Simulation summary

With GGA-PBEsol, we obtain for Mg2Zn3STe4 (R3m) an average volume per atom of 28.1 Å^3/atom.
Calculations on Bi4SiTe7 (P-3m1, trigonal) (under biaxial strain of -0.75% in the (0001) plane) with r2SCAN+rVV10 yield an average volume per atom of 33.0 Å^3/atom.
With GGA-PBEsol, we obtain for Ag2GeHgSe3Te (Cm, monoclinic) an average volume per atom of 27.1 Å^3/atom.
Calculations on CdIn8 (I4/mmm, tetragonal) with GGA-PBEsol yield an average volume per atom of 24.7 Å^3/atom.
With CHGNet 0.3.0 (machine-learned potential), we obtain for GaMnNi2 (I4/mmm, tetragonal) (under 5 GPa pressure) (remark: doubtful: it relaxed to a cell whose proportions differ from the given one's by over 8%) an average volume per atom of 11.7 Å^3/atom.
With PET-OMat-S (machine-learned potential), we obtain for AgAl2Co (Fm-3m, cubic) (under 7.5 GPa pressure) an average volume per atom of 13.3 Å^3/atom.
With DFT-LDA, we obtain for AuCr2Se4 (Fd-3m, cubic) an average volume per atom of 19.9 Å^3/atom.
With EAM (force field), we obtain for Ag2AuCu5 (Immm) an average volume per atom of 14.2 Å^3/atom.
With GGA-PBEsol, we obtain for ILaSe (Pnma, orthorhombic) (remark: doubtful: the result may have an error that comes from the set-up or the analysis) an average volume per atom of 39.9 Å^3/atom.
When unstrained C5FeO5 (C2/c) is measured, the volume is 16.01 Å³/atom (diffraction). With r2SCAN+rVV10, we obtain for C5FeO5 (C2/c, monoclinic) (under biaxial strain of +1% in the (001) plane) an average volume per atom of 14.9 Å^3/atom.
With BEEF-vdW, we obtain for Ca2AlNbO6 (Fm-3m) an average volume per atom of 11.6 Å^3/atom.
With GGA-PBEsol, we obtain for Au2SnS2Se (Cmc21) an average volume per atom of 25.7 Å^3/atom.